Simulation summary

zircon-type lutetium(III) phosphate (I4₁/amd, #141) by GGA-PBEsol => Voigt–Reuss–Hill shear modulus 72.13 GPa, polycrystalline Young's modulus (Hill) 187.7 GPa, elastic stiffness c11 293.9 GPa, elastic stiffness c12 32.75 GPa, elastic stiffness c13 104.2 GPa, elastic stiffness c33 381.8 GPa [measured: shear modulus = 73.3 GPa (Hill average of elastic constants measured by Brillouin scattering), Young's modulus = 192.1 GPa (Hill average of elastic constants measured by Brillouin scattering), C11 = 320 GPa (Brillouin scattering), C12 = 36 GPa (Brillouin scattering), C13 = 115 GPa (Brillouin scattering), C33 = 382 GPa (Brillouin scattering)]
BInN₂ (I4̄2d, #122) by PET-OMAD-S (machine-learned potential) => Voigt–Reuss–Hill shear modulus 120.4 GPa, polycrystalline Young's modulus (Hill) 305.9 GPa, elastic stiffness c11 409.2 GPa, elastic stiffness c12 132.2 GPa, elastic stiffness c13 181.2 GPa, elastic stiffness c33 237.8 GPa